Simulation summary

compound; symmetry; case; functional; result; lab value
AlCmO3; R-3c; -; HSE06; calculated band gap 6.07 eV; -
CuRuLaP2; P4/nmm; spin-restricted; r2SCAN; "crystal density 6.95 g/cm^3; atomization energy per atom 5.19 eV per atom; N(EF) 0.37 per eV per atom"; -
AgMgZnF7; P1; -; r2SCAN; volume 15.3 Å^3/atom; -
A-site-ordered perovskite ThMn4Cu3O12; -; -; r2SCAN; volume 9.9 Å^3/atom; volume 9.96 Å³/atom (diffraction)